Computed values

formula  symmetry  functional  remark  result  observed
Cu2Ta4O11  C2/c  DFT-HSE06  -  calculated direct band gap 2.77 eV  -
Sb5B22N22H2Br7F2  P1  DFT-HSE06  -  calculated direct band gap 1.49 eV  -
SrI2 (strontium iodide)  Pnma  DFT-r2SCAN  -  calculated direct band gap 4.27 eV  -
Sr3Ge2O7  I4/mmm  DFT-HSE06  -  calculated direct band gap 3.94 eV  -
K5Ag6TbCu2F32  C2  DFT-HSE06  4f levels left out  calculated direct band gap 3.71 eV  -
LiI (lithium iodide)  P6_3/mmc  DFT-HSE06  -  calculated direct band gap 5.27 eV  LiI (NaCl structure, Fm-3m): band gap 6.1 eV
Zr3N4 (zirconium(IV) nitride)  C2/m  DFT-r2SCAN  -  calculated direct band gap 1.17 eV  Zr3N4 (cubic (c-Zr3N4), I-43d): band gap 1.6 eV
GeReS3  P2_1/c  DFT-HSE06  -  calculated direct band gap 1.09 eV; calculated SOC-corrected band gap 0.98 eV  -
NaLiHgO2  P4/nmm  DFT-HSE06  -  calculated direct band gap 3.65 eV  -
BiGa3O6  Pbca  r2SCAN+rVV10  -  calculated direct band gap 3.11 eV  -
LiBa2Ti5O13  Cm  r2SCAN+U  -  calculated direct band gap 1.04 eV  -
Cs2AgSb  Cmcm  DFT-HSE06  -  calculated direct band gap 1.79 eV  -
CaY2OTe3  Imm2  DFT-HSE06  -  calculated direct band gap 2.05 eV; calculated SOC-corrected band gap 1.80 eV  -
Fe3(OH)9·H2O  R3  r2SCAN+U+rVV10  -  calculated direct band gap 2.34 eV  -
Bi2Mg8Te5  I-4m2  DFT-HSE06  -  calculated direct band gap 1.53 eV  -
Ba3SiSe5  I4/mcm  SCAN  -  calculated direct band gap 2.05 eV  Ba3SiSe5 (orthorhombic, Pnma): band gap 2.58 eV
BeAl2Ge2As4  P1  r2SCAN+rVV10  -  calculated direct band gap 0.79 eV  -
AlN (aluminum nitride)  F-43m  DFT-HSE06  -  calculated direct band gap 5.55 eV  AlN (F-43m): smallest direct gap 5.93 eV (film, spectroscopic ellipsometry)
HfTiON2  Ibca  r2SCANh  -  calculated direct band gap 2.30 eV; calculated SOC-corrected band gap 2.29 eV; ρ_calc 7.81 g/cm3; energy relative to competing phases 139 meV per atom  -
LiBeP  P4/nmm  DFT-HSE06  -  calculated direct band gap 2.23 eV  -
fergusonite lanthanum niobate  -  r2SCANh  -  calculated direct band gap 5.28 eV; ρ_calc 5.89 g/cm3; energy relative to competing phases -86 meV per atom  band gap 4.35 eV (monoclinic fergusonite, powder, UV-vis diffuse reflectance), density 5.906 g/cm³ (monoclinic, powder, X-ray density, XRD unit cell)
Ag2InAlO4  P-3m1  r2SCANh  -  calculated direct band gap 2.85 eV; ρ_calc 6.87 g/cm3; energy relative to competing phases 98 meV per atom  -
YAl3Se6  P2  r2SCAN+rVV10  -  calculated direct band gap 2.13 eV  -
AlNbO4 (aluminum niobate)  Pbcn  DFT-HSE06  -  calculated direct band gap 4.35 eV  -
Cs2MgTe2  P-4m2  DFT-HSE06  -  calculated direct band gap 2.07 eV  -
Ba2NiTaO6  Fm-3m  DFT-r2SCAN  -  calculated direct band gap 0.90 eV  -
LuIrO4  Pnma  DFT-r2SCAN  -  calculated direct band gap 0.42 eV  -
Sb2SiS5  C2  r2SCAN+rVV10  -  calculated direct band gap 1.86 eV  -
BaS2 (barium disulfide)  Pna2_1  HSEsol  -  calculated direct band gap 3.35 eV; calculated SOC-corrected band gap 3.20 eV; ρ_calc 3.85 g/cm3; energy relative to competing phases 19 meV per atom  BaS2 (C2/c): band gap 2.72 eV (nanostructure, diffuse reflectance); BaS2 (YbS2 type, C2/c): density 3.84 g/cm³ (single crystal, X-ray density, X-ray diffraction)
TlFeTe2  C2/m  DFT-HSE06  -  calculated direct band gap 1.19 eV; calculated SOC-corrected band gap 0.82 eV  TlFeTe2 (phase not stated): band gap 0.42 eV (electrical conductivity vs temperature)
Yb2MnFeO6  P21/c  DFT-HSE06  -  calculated direct band gap 1.05 eV  -
Ni4CoGeO8  F-43m  r2SCAN+U  -  calculated direct band gap 0.63 eV  -